Formula & Space group & Case & Theory & Cell volume per atom [A^3/atom] & expt. \\
\hline
ordered HgTe0.5S0.5 & P4/mmm & 1 GPa & PET-OMAD-S (machine-learned potential) & 23.6 & - \\
Cr2SnO5 & Cmc21 & - & PBE+U & 13.5 & - \\
ZnTe & P6222 & - & SCAN & 25.3 & ZnTe (F-43m): volume 28.08 Å³/atom (diffraction) \\
GaBNP & P3m1 & 5 GPa & MACE-MPA-0 (machine-learned potential) & 11.6 & - \\
BaCuRuAs2 & I-4m2 & +1% (001) biaxial strain & PET-OMAD-S (machine-learned potential) & 20.7 & - \\
TaPt3Se8 & P2/m & - & DFT-LDA & 20.8 & - \\
SrAl2PbO6 & P4/mmm & - & GGA-PBEsol & 10.9 & - \\
hcp Cd & - & +1.5% uniaxial strain parallel to [11-20] & GGA-PBEsol & 20.9 & unstrained Cd (P63/mmc): volume 21.59 Å³/atom (diffraction) \\
LuHf2Zr & Pmm2 & - & r²SCAN & 23.8 & - \\
AlMoCo6 & P-6m2 & +0.8% (11-20) biaxial strain & GGA-PBE & 11.6 & - \\
PdNi & R-3m & -2% (0001) biaxial strain & WC & 12.5 & - \\
Mn2Ir2SnSi & Pmn21 & +2% biaxial strain in the (001) plane & PET-OMat-S (machine-learned potential) & 15.8 & - \\